We ran PBEsol on hcp Y and found that its (ρλ)_avg over directions is 9.852 10⁻¹⁶ Ω m², its ab-plane ρ × λ is 13.89 10⁻¹⁶ Ω m², its ρ0λ along c is 6.229 10⁻¹⁶ Ω m², its Poisson's ratio (Voigt–Reuss–Hill average) is 0.240, its longitudinal wave velocity of the polycrystalline aggregate is 4.072 km/s and its polycrystalline shear wave velocity is 2.381 km/s. In experiments on it, the Poisson's ratio is 0.258 (hcp), the longitudinal speed of sound is 4280 m/s (α) and the transverse speed of sound is 2.4 km/s.
When Zn2SrSb2 [P-3m1] is calculated with PBE, the ΔEf is -0.48 eV atom⁻¹.
When β-AlNi is calculated with r²SCAN, the mean atomic volume is 11.7 Å3/atom. When it is measured, the volume is 11.96 Å³/atom (diffraction).
When SnGe [F-43m] is calculated with GFN1-xTB (tight binding), the mean atomic volume is 28.3 Å3/atom.
We ran optB88-vdW on WSiC2 [P-4m2] (remark: doubtful: it includes the strain energy of another functional's geometry) and found that its ΔEf is 0.21 eV atom⁻¹.
When IrPtNiAl3 [P4mm] is calculated with PBEsol, the ΔEf is -0.84 eV atom⁻¹.
We ran GLLB-SC on rock-salt NaF [Fm-3m] (remark: doubtful) and found that its harmonic mean of the directional hole effective masses is 4.203 m0.
When rock-salt KBr [Fm-3m] is calculated with PBEsol, the Hill shear modulus is 8.16 GPa, the Hill-averaged Young's modulus is 20.82 GPa, the C11 is 36.81 GPa, the C12 is 4.81 GPa and the C44 is 5.01 GPa. Measurements on it find a shear modulus of 7.2 GPa (rocksalt), a Young's modulus of 27 GPa, a C11 of 34.6 GPa (adiabatic), a C12 of 5.6 GPa (single crystal, 298 K, adiabatic) and a C44 of 5.07 GPa (NaCl structure, single crystal, 298 K, adiabatic, ultrasonic).
When Ta2NbN3 [P-6m2] is calculated with PET-MAD-S 1.6 (machine-learned potential), the incompressibility is 276 GPa.
When ZnMgO2 [P-6m2] ((0001) plane strained biaxially by -1%) is calculated with PBE, the me* is 0.25 m0.
When breithauptite (NiSb) (at 15 gigapascals) is calculated with PET-OMat-S (machine-learned potential), the lowest optical phonon frequency at Γ (imaginary shown as negative) is 162.2 cm^-1.
When B2NP [P3m1] is calculated with PBEsol, the lowest optical phonon frequency at Γ (imaginary shown as negative) is 265.6 cm^-1, the average κL at room temperature is 53.09 W m⁻¹ K⁻¹, the lattice thermal conductivity κ⊥ (normal to c) at room temperature is 51.08 W m⁻¹ K⁻¹, the lattice thermal conductivity in the c direction at room temperature is 57.12 W m⁻¹ K⁻¹ and the directionally averaged lattice thermal conductivity at room temperature without isotope scattering is 55.24 W m⁻¹ K⁻¹.